| compound | symmetry | system | theory | result | observed |
|---|---|---|---|---|---|
| ZrN (zirconium mononitride) | P63/mmc | +0.8% biaxial strain in the (0001) plane | r2SCAN | lowest optical-branch frequency at the BZ center (negative for an imaginary mode) 170.8 cm⁻¹ | - |
| In6Se7 | P21/m | - | r2SCAN | shortest In–X distance (X in the first shell) 2.655 angstrom; first-shell In bond distance (max.) 3.204 angstrom | - |
| LaSO | Cmce | -0.75% uniaxial strain along [100] | PBEsol | average volume per atom 18.8 Å³ per atom | unstrained LaSO (Cmce): volume 19.43 Å³/atom (diffraction) |
| ScCo8Ni3Ga4 | R-3m | - | PBE | net magnetic moment μ 0.52 Bohr magnetons per atom | - |
| HfZr3O8 | Immm | - | HSE06 | computed band gap 5.22 eV | - |
| Al2AsSb | R3m | - | PBE | average volume per atom 27.1 Å³ per atom | - |
| GaBi (gallium bismide) | P4/nmm | - | PBE+D3(BJ) | average volume per atom 25.9 Å³ per atom | - |
| K4As3 | Cmcm | - | PET-OMat-S (machine-learned potential) | ΔEf -0.42 eV atom⁻¹ | - |
| Y2CoIn8 | P4/mmm | - | PBEsol | N(E) within ~0.4 eV of EF 0.424 states/eV per atom | - |
| C15b HfNi5 | - | at 10 GPa | PET-OMat-S (machine-learned potential) | average volume per atom 11.7 Å³ per atom | - |
| FeMnSSe | R3m | on the lattice of MgMnSSe | r2SCAN | net magnetic moment μ 2.18 Bohr magnetons per atom | - |
| Ba3HfF10 | Pmmm | - | HSE06@PBE | computed band gap 7.78 eV | - |